- Ga7As4Sb3 (space group R3), on the lattice of In7As4Sb3: PBEsol C44 23.79 GPa, polycrystalline Poisson's ratio ν (Hill average) 0.027, longitudinal acoustic velocity (polycrystalline average) 3.431 km/s, polycrystalline transverse sound velocity 2.392 km/s, θ<sub>D</sub> from elastic constants 246.8 K
- cesium sodium scandium chloride double perovskite (space group Fm-3m), biaxial ε<sub>∥</sub> = +2%, (001) plane: HSE06 theoretical electronic band gap 5.54 eV
- Ti<sub>5</sub>Al (space group Cmmm), biaxial ε<sub>∥</sub> = -0.8%, (001) plane: r2SCAN cell volume per atom 16.7 A^3/atom
- Hf3ZrC2 (space group Pm), -2% uniaxial strain along [010]: SevenNet-l3i5 (machine-learned potential) elastic strain energy 3.998 meV atom⁻¹, applied uniaxial stress (σ > 0 for tension) -3.756 GPa
- Na<sub>4</sub>GaI<sub>5</sub> (space group C2/m): PET-OMat-S (machine-learned potential) cell volume per atom 35.4 A^3/atom
- Al<sub>2</sub>SeSCl<sub>2</sub> (space group Pm), under uniaxial strain of -2.4% in the [010] direction: HSE06+D3 strong optical absorption onset E<sub>onset</sub> at 10 μm⁻¹ 5.436 eV, reflectance R at λ = 589 nm 10.73 %, real part of the complex refractive index at 589 nm 1.974, optical extinction coefficient at a wavelength of 589 nm 0.000, real part of the complex refractive index at 193 nm 2.901, optical extinction coefficient at a wavelength of 193 nm 0.654
- LaScO (space group P4/nmm), using the LaAlO cell parameters: PBEsol mean nearest-neighbour (NN) spacing 2.530 Å, average distance from the Sc site to its 4 nearest neighbors 2.966 Å
- UNi5 (space group F-43m), +1% biaxial strain in the (001) plane: GAM elastic strain energy 1.479 meV atom⁻¹, average in-plane stress (tensile positive) 2.413 GPa
- CuZn5 (space group Cmmm), on the lattice of AgZn5: r2SCAN mean nearest-neighbour (NN) spacing 2.726 Å, average distance from the Cu site to its 12 nearest neighbors 2.730 Å
- C<sub>8</sub>H<sub>6</sub>S<sub>2</sub> (space group P2<sub>1</sub>/c): PBEsol+D3(BJ) directionally averaged hole effective mass (harmonic mean) 5.016 m_e
- C<sub>6</sub>H<sub>4</sub>S<sub>4</sub> (space group P-1), at 0.5 GPa: r²SCAN+D3(BJ) longest C bond length in the first coordination shell 1.352 Å, ΔV/V -3.762 %
- CGe13Si2 (space group P3m1), +2% biaxial strain in the (0001) plane, other dimensions held: r2SCAN density of states within about 0.4 eV of the Fermi energy 0.062 states/eV per atom, elastic strain energy 9.860 meV atom⁻¹, average in-plane stress (tensile positive) 3.716 GPa
- Cu<sub>2</sub>HgGeSe<sub>2</sub>Te<sub>2</sub> (space group Amm2): SG4 (remark: doubtful: it includes the strain energy of another functional's geometry) energy relative to the ordered Fmm2 structure 1.591 meV atom⁻¹
- K3Ag2AuAs2 (space group P21/m): PBEsol+D3(BJ) (remark: doubtful: it includes the strain energy of another functional's geometry) energy relative to the ordered C2/m structure 4.060 meV atom⁻¹
- Pd<sub>3</sub>Te<sub>8</sub> (space group R-3), at 8 GPa: HSE06 theoretical electronic band gap 0.00 eV
- Sc<sub>4</sub>ZrZn<sub>5</sub> (space group P4/mmm): PBEsol incompressibility 89 GPa
- Ti<sub>8</sub>AgPdZn<sub>2</sub> (space group I4/mmm): LDA density of states within about 0.4 eV of the Fermi energy 0.818 states/eV per atom
- ordered In<sub>0.5</sub>Al<sub>3.5</sub>NP<sub>3</sub> (space group Pmm2), under uniaxial strain of +2.4% in the [010] direction: r²SCAN-L cell volume per atom 18.2 A^3/atom
- WFe<sub>2</sub>Zn (space group P4/mmm): PET-OMat-S (machine-learned potential) (remark: doubtful: it relaxed to a cell whose proportions differ from the given one's by over 8%) E<sub>form</sub> 0.14 eV per atom
- V<sub>9</sub>O<sub>17</sub> (space group P-1), biaxial ε<sub>∥</sub> = +1.5%, (001) plane: r2SCAN (remark: doubtful: the cells may differ in a second way, such as a distortion that only some of them made, so their differences needn't come from the stated change) mean nearest-neighbour (NN) spacing 1.855 Å, minimum distance from O to its nearest neighbors 1.736 Å, longest O bond length in the first coordination shell 2.139 Å
- Au<sub>3</sub>Cu (space group Pmmn), biaxial ε<sub>∥</sub> = -0.8%, (001) plane: SevenNet-l3i5 (machine-learned potential) elastic strain energy 0.770 meV atom⁻¹, average in-plane stress (tensile positive) -0.939 GPa
- ordered K<sub>0.5</sub>Li<sub>0.5</sub>Sn<sub>2</sub>Cl<sub>5</sub> (space group I422): HSE06@PBE theoretical electronic band gap 3.75 eV
- Be<sub>2</sub>F<sub>3</sub>I (space group Cm): HSE06+D3 theoretical lowest direct bandgap 6.111 eV
- silver aluminum sulfide (space group P4<sub>2</sub>/m): r2SCAN cell volume per atom 27.4 A^3/atom [experimental value: AgAlS2 (P3m1): volume = 18.14 Å³/atom (diffraction)]
- Os<sub>4</sub>Pt<sub>5</sub> (space group I4/mmm): PBEsol E<sub>form</sub> 0.07 eV per atom
- C<sub>16</sub>H<sub>4</sub>Cl<sub>4</sub>P<sub>4</sub> (space group P-1): r²SCAN+D3(BJ) mass density 1.871 g/cm3, mean nearest-neighbour (NN) spacing 1.402 Å, length of lattice vector a 6.314 Å, unit cell dimension b 6.612 Å, length of lattice vector c 10.38 Å, average distance from the P site to its 2 nearest neighbors 1.745 Å
- Rh<sub>2</sub>Co (space group C2/m): PBEsol length of lattice vector a 9.576 Å, unit cell dimension b 2.652 Å, length of lattice vector c 6.188 Å, mass density 11.56 g/cm3, mean nearest-neighbour (NN) spacing 2.554 Å, conventional-cell β 104.5 degrees
- AlB<sub>2</sub>N<sub>2</sub>As (space group Fmm2): HSE06 theoretical lowest direct bandgap 1.896 eV
- ordered In<sub>0.125</sub>Ga<sub>0.875</sub>Se<sub>0.625</sub>S<sub>0.375</sub> (space group P3m1), biaxial ε<sub>∥</sub> = -4.5%, (0001) plane: r²SCAN+D3(BJ) (remark: doubtful) electron effective mass 0.69 m_e
- RbKAgP (space group P21/m): HSE06 electron effective mass 0.41 m_e
- GaAlSe<sub>3</sub> (space group Cmc2<sub>1</sub>), under uniaxial strain of -1% in the [001] direction: HSE06+D3(BJ) theoretical lowest direct bandgap 1.849 eV
- monoclinic hafnium oxide (space group P2<sub>1</sub>/c): r2SCAN electron effective mass 1.37 m_e